At the PW91 level, Al2Ru3Ti (space group P-3m1) shows a formation energy of -0.73 eV per atom.
According to DFT (PBEsol), Cu3Pt (space group Pmmm) has a formation energy of -0.09 eV per atom. Experiment gives Cu3Pt (Pm-3m) a formation enthalpy of -43.2 kJ/mol.
At the DFT (PBE) level, W3SnO8 (space group Immm) shows a formation energy of -1.68 eV per atom.
At the DFT-LDA level, In2RuLi (space group Fm-3m) shows a formation energy of -0.20 eV per atom.
According to PET-OMat-S (machine-learned potential), HfSiC2 (space group R3m) has a formation energy of -0.03 eV per atom.
According to SevenNet-l3i5 (machine-learned potential), MoVNb (space group I4mm) has a formation energy of -0.08 eV per atom.
At the PBE+D3(BJ) level, Al2NP (space group R3m) shows a formation energy of -0.69 eV per atom.
At the SevenNet-l3i5 (machine-learned potential) level, AlMoWTi (space group F-43m) shows a formation energy of -0.23 eV per atom.